Simulation summary

- cristobalite-like boron orthophosphate, +0.75% isotropic strain within the (001) plane: DFT (r2SCAN) (remark: without LO-TO splitting) ω_max(Γ) 1132 cm-1
- Ti5S8 (space group C2/m), -1.2% biaxial strain in the (001) plane: SevenNet-0 (machine-learned potential) energy difference ΔE with respect to the unstrained lattice 1.903 meV atom⁻¹, average in-plane stress (tensile positive) -1.414 GPa
- ZrTi2PtSi4 (space group Pm): DFT-PBE (remark: doubtful: it includes the strain energy of another functional's geometry) formation energy from the elements -0.60 eV atom⁻¹
- ScMn6Sn6 (space group P6/mmm): DFT-PBE unit-cell edge length a 5.405 Å, lattice parameter c 8.943 Å [measured: a = 5.465, c = 8.961 Å (powder X-ray diffraction)]
- Cs2Pt3S2Se2 (space group Fmm2), +2% isotropic strain within the (001) plane: HSE06@PBE theoretical smallest direct gap 2.550 eV
- SnSi9 (space group I-4): HSE06@PBE theoretical smallest direct gap 1.764 eV
- rutile stannic oxide (space group P4_2/mnm): DFT-PBE theoretical E_gap 0.96 eV [measured: band gap = 3.7 eV (n-type)]
- Cs2PbSnBr6 (space group P4/mmm), +1.2% uniaxial strain parallel to [100]: DFT-PBE volume per atom 42.6 A^3/atom
- wolfram (W): DFT (r2SCAN) elastic stiffness constant C44 151.9 GPa, Voigt-Reuss-Hill Poisson ratio ν_VRH 0.287, polycrystalline P-wave velocity 5.277 km s⁻¹, speed of sound (shear waves, polycrystal) 2.886 km s⁻¹, Θ_D (elastic) 380.4 K [measured: C44 = 151.5 GPa (single crystal), Poisson's ratio = 0.28 (bcc), longitudinal speed of sound = 5.17 km/s, transverse speed of sound = 2.86 km/s (298 K), Debye temperature = 310 K (approximate value)]
- PtIrSi2 (space group Pm), lattice parameters set to PtNiSi2 values: SCAN density of states N(E) averaged over approximately E_F ± 0.4 eV 0.142 states/eV per atom
- yttrium orthoniobate (YNbO4) (space group P2_1), -3% isotropic strain within the (001) plane: GW (G₀W₀@PBE) theoretical E_gap 4.09 eV [measured: unstrained YNbO4 (C2/c): optical gap = 4.4 eV (luminescence excitation spectrum)]
- manganese(II) selenide (MnSe) (space group P6_3/mmc), +1% uniaxial strain parallel to [0001]: HSEsol theoretical E_gap 1.48 eV [measured: unstrained MnSe (NaCl type, Fm-3m): band gap = 2.5 eV]
- cubic cesium lead trifluoride, +0.75% isotropic strain within the (001) plane: PET-OMAD-S (machine-learned potential) volume per atom 22.6 A^3/atom [measured: unstrained CsPbF3 (Pm-3m): volume = 21.77 Å³/atom (diffraction)]
- CdHfCl6 (space group R-3m): PET-OMat-S (machine-learned potential) (remark: doubtful: it includes the strain energy of another functional's geometry) formation energy from the elements -1.72 eV atom⁻¹
- Pb3ZrTi2O9 (space group Pm): mBJ (remark: doubtful) m_e* 1.27 mₑ
- Be3MgO4 (space group Pm): DFT-PBEsol mean distance between the magnesium site and the 4 closest atoms 1.894 Å
- CdMg3O4 (space group P-4m2): DFT-PBE m_e* 0.31 mₑ
- Ta2NbN3 (space group Cm), +1% biaxial strain in the (001) plane: DFT-PBEsol volume per atom 10.8 A^3/atom
- InGa2N3 (space group Cm): DFT-PBE volume per atom 13.3 A^3/atom
- GaAlB2N4 (space group P3m1), at a pressure of 2 GPa: PBE+D3(BJ) density of states N(E) averaged over approximately E_F ± 0.2 eV 0.355 states/eV per atom
- SnGeTe2 (space group R-3m), +2.4% isotropic strain within the (0001) plane: DFT-PBEsol (remark: without LO-TO splitting) ω_max(Γ) 136 cm-1
- HfZrTi2Ge4Si4 (space group C2), -1.2% uniaxial strain parallel to [100]: DFT-PBEsol volume per atom 15.6 A^3/atom
- thortveitite-type YDS, +0.8% uniaxial strain parallel to [001]: MACE-MPA-0 (machine-learned potential) volume per atom 13.5 A^3/atom [measured: unstrained Y2Si2O7 (C2/m): volume = 12.91 Å³/atom (100 K, diffraction)]
- SiGe (space group R3m): DFT-PBEsol unit-cell edge length a 3.921 Å, lattice parameter c 38.41 Å, crystal density 3.925 g/cc, mean nearest-neighbor separation 2.388 Å
- gallium(III) phosphide (GaP), -2% isotropic strain within the (001) plane: DFT-PBE total (electronic + ionic) dielectric constant 12.6 [measured: unstrained GaP (zincblende, F-43m): static permittivity = 10.86 (75.7 K, low-frequency capacitance)]
- Ta5As4 (space group I4/m): DFT-PBE crystal density 11.85 g/cc, mean nearest-neighbor separation 2.668 Å, unit-cell edge length a 9.901 Å, lattice parameter c 3.442 Å, Ta-site bond distance averaged over the first neighbor shell 2.778 Å [measured: a = 9.797, c = 3.43 Å (single crystal, diffraction)]
- La3Pb (space group Pm-3m): DFT (r2SCAN) density of states N(E) averaged over approximately E_F ± 0.2 eV 1.416 states/eV per atom, Voigt–Reuss–Hill shear modulus 20.97 GPa, Young's modulus (Voigt–Reuss–Hill average) 54.00 GPa, elastic stiffness constant C11 62.93 GPa, elastic stiffness constant C12 32.14 GPa, elastic stiffness constant C44 25.79 GPa
- HfCrN2 (space group P-6): MS2 (remark: doubtful: it includes the strain energy of another functional's geometry) formation energy from the elements -0.98 eV atom⁻¹
- Pd6GeSi2 (space group P-6), -3% isotropic strain within the (0001) plane: DFT-PBE (remark: doubtful: the k-mesh, or the interpolation on it, may be too coarse) density of states N(E) averaged over approximately E_F ± 0.2 eV 0.239 states/eV per atom
- Ga4SeTe5 (space group R-3m), lattice parameters set to Sb4SeTe5 values: optB88-vdW density of states N(E) averaged over approximately E_F ± 0.2 eV 0.600 states/eV per atom
- InGa3TeSe3 (space group P3m1), +2% isotropic strain within the (0001) plane: hybrid DFT (HSE06) (remark: doubtful: the step to a band edge, which was taken from another method's bands, may not hold here) theoretical smallest direct gap 0.494 eV
- sanmartinite (zinc tungsten oxide): PBE0@PBE theoretical smallest direct gap 5.365 eV